CuAgTeBr6 (R3, No. 146); r²SCAN+D4; heat of formation: -0.39 eV atom⁻¹
Rb2O (P-3m1, No. 164); rev-vdW-DF2; computed E_g: 0.40 eV
PbGeF4 (P4/nmm); r²SCAN+rVV10; net magnetic moment μ: 0.00 μB per atom
InScSb2O6 (R3, No. 146); r²SCAN+rVV10; net magnetic moment μ: 0.00 μB per atom
RuCoP2 (Pmn21, No. 31); r²SCAN; heat of formation: -0.56 eV atom⁻¹
CsKAu (C2/m); r²SCAN, from the optical spectrum; plasma frequency of the conduction electrons: 2.16 eV
SnSr3SeS3 (R3m, No. 160); a calculation of effective masses (r²SCAN on HSE06's structure, without spin-orbit coupling); avg. m_h*: 0.25 m_e; electron effective mass for density of states calculations: 0.78 m_e; minimum directional electron effective mass: 0.39 m_e; electron effective mass in the heaviest direction: 0.59 m_e; splitting between the lowest and next conduction bands at the conduction band minimum: 0.11 eV; hole density-of-states effective mass: 0.23 m_e
vacancy-ordered double perovskite SnCs2Br6 (Fm-3m, No. 225); r²SCAN; computed Kane energy E_P of the lowest direct interband transition: 0.00 eV
rock-salt LaS (Fm-3m); r²SCAN; mean linear thermal expansion coefficient at 300 K within the full quasi-harmonic approximation (r2SCAN): 10.4 ppm/°C; absolute ratio of negative- to positive-Grüneisen mode contributions to thermal expansion at 300 K, calculated with r²SCAN: 1 % [measured: linear thermal expansion coefficient 11.6 10⁻⁶/K (cubic)]
GaCl3 (R-3c, No. 167); rev-vdW-DF2; atomic volume: 21.2 Å³/atom [measured: GaCl3 (C2/m): volume 29.31 Å³/atom (diffraction)]
Cs6OS2 (Fm-3m); HSE; computed E_g: 3.04 eV
La4P3Se (Pm-3m, No. 221); r²SCAN; resistivity ρ at 300 K: 26.1 micro-ohm cm
Ba2PCl (R-3m, No. 166); HSE; computed E_g: 1.90 eV
SrAgO2 (Cmcm, No. 63); r²SCAN+rVV10; density: 6.05 g/cm^3; signed distance to the hull of all other phases (positive above): 77 meV/atom; crystal binding energy relative to isolated atoms: 4.34 eV atom⁻¹; density of states at the Fermi energy: 0.15 per eV per atom
anti-PbCl2-type Cs2Se; HSE; computed direct gap E_g^dir: 2.76 eV
InTe (Cmc21); r²SCAN; average electron effective mass: 0.31 m_e [measured: InTe (tetragonal, I4/mcm): electron mass 0.09 m_e]